Calculated properties

[r²SCAN] TiCu3Ga4 (P4/mmm): volume per atom = 13.9 Å³/atom
[HSE] GaPO4 (I-4), [110] axis strained uniaxially by +0.5%: calculated bandgap energy = 6.86 eV [experiment: unstrained GaPO4 (P3121): band gap 7.1 eV]
[SevenNet-l3i5 (machine-learned potential)] ZnBeO2 (I-42d): ΔH_f = -2.07 eV/atom
[MACE-MPA-0 (machine-learned potential)] AgTa2 (P4/nmm), at the lattice parameters of Ta2Pd: lowest zone-center optical phonon frequency (negative if imaginary) = 71.57 cm-1
[HSE] Mg4SSe3 (Pm-3m), uniaxial ε_[110] = +1.6%, ε_⊥ = 0: calculated direct gap E_g,dir = 2.673 eV
[r²SCAN] Na3LiSr2O4 (Cm), +1% biaxial strain in the (100) plane: a-axis lattice constant = 13.96 angstrom, unit-cell edge length b = 3.690 angstrom, unit-cell parameter c = 6.409 angstrom, ρ_calc = 3.563 g/cc, mean nearest-neighbour (NN) spacing = 2.269 angstrom, shortest bond length from O to its first coordination sphere = 1.982 angstrom
[HSEsol] Ti2CN (Pmma): near-Fermi-level density of states (DOS, window half-width ≈ 0.2 eV) = 0.374 states/eV per atom
[r²SCAN] Au3Ba2 (R-3m): c-axis resistivity scaling figure of merit (ρ_0λ) = 25.00 10⁻¹⁶ Ω m²
[HSE] AgNa2AsSe4 (I-4): calculated bandgap energy = 1.62 eV
[PBEsol+D3(BJ)] InCuSiO4 (Imma) (remark: doubtful: the gap is so narrow that the bands may be inverted): direction-averaged hole mass m_h (harmonic mean) = 1.120 m_e
[optB86b-vdW] InAu2Ag4 (Cm): near-Fermi-level density of states (DOS, window half-width ≈ 0.4 eV) = 0.278 states/eV per atom
[r²SCAN] GaSc3N (P63/mmc): near-Fermi-level density of states (DOS, window half-width ≈ 0.2 eV) = 0.877 states/eV per atom
[TM] TaSi (P-6m2): near-Fermi-level density of states (DOS, window half-width ≈ 0.2 eV) = 0.393 states/eV per atom, average electron speed at the Fermi level = 6.822 10⁵ m/s
[DD-PBE0] AlScN2 (P4/mmm), at 8 GPa: calculated bandgap energy = 1.28 eV
[GGA-PBEsol] GaSbSSe3 (P1): conduction-band effective mass = 0.54 m_e
[DFT-LDA] GeSe2O6 (P21/c), (100)-plane biaxial strain: +1%: calculated direct gap E_g,dir = 3.994 eV [experiment: unstrained GeSe2O6 (P21/c): band gap 5.27 eV (powder, optical diffuse reflectance)]